{"compound": "double perovskite Ba2CaIrO6", "method": "r²SCAN", "formation energy [eV per atom]": -2.40}
{"compound": "calcio-olivine (Ca2SiO4)", "method": "r²SCAN+rVV10", "formation energy [eV per atom]": -3.37, "measured": "formation enthalpy -2328.4 kJ/mol (olivine, 298 K)"}
{"compound": "YTi4N6", "space_group": "No. 63", "method": "r²SCAN", "formation energy [eV per atom]": -1.83}
{"compound": "MgTeO4", "space_group": "No. 14", "method": "HSEsol", "formation energy [eV per atom]": -1.72}
{"compound": "half-Heusler YNiBi", "space_group": "F-43m", "method": "r²SCAN+rVV10", "formation energy [eV per atom]": -0.76}
{"compound": "gamma-In2Se3", "method": "r²SCAN", "formation energy [eV per atom]": -0.69, "measured": "In2Se3 (hexagonal): formation enthalpy -343 kJ/mol, or -0.711 eV/atom"}
{"compound": "SrLaMnTaO6", "space_group": "No. 4", "method": "r²SCAN", "formation energy [eV per atom]": -3.18}
{"compound": "Ag2Se", "space_group": "No. 62", "method": "HSE06", "formation energy [eV per atom]": -0.15, "measured": "Ag2Se (P212121): formation enthalpy -9 kcal/mol (298 K)"}
{"compound": "Sc6SeS5", "space_group": "No. 12", "method": "r²SCAN", "formation energy [eV per atom]": -2.06}
{"compound": "AgIn3As2Se2", "space_group": "No. 115", "method": "r²SCAN+rVV10", "formation energy [eV per atom]": -0.42}
{"compound": "Ca2Cu3Ge5", "space_group": "No. 72", "method": "r²SCAN", "formation energy [eV per atom]": -0.34}
{"compound": "LiMgAs", "space_group": "F-43m", "method": "r²SCAN", "formation energy [eV per atom]": -0.57}
{"compound": "W3TeO12", "space_group": "No. 1", "method": "r²SCAN", "formation energy [eV per atom]": -1.95}
{"compound": "PrTiN2", "space_group": "Pmmn", "method": "r²SCAN", "formation energy [eV per atom]": -1.68}
{"compound": "CdTe", "space_group": "No. 181", "method": "r²SCAN+rVV10", "formation energy [eV per atom]": -0.45, "measured": "CdTe (F-43m): formation enthalpy -101 kJ/mol (at 298 K, by metal solution calorimetry)"}
{"compound": "GaS", "space_group": "No. 166", "method": "r²SCAN+rVV10", "formation energy [eV per atom]": -0.77, "measured": "GaS (P63/mmc): formation enthalpy -50 kcal/mol (298 K)"}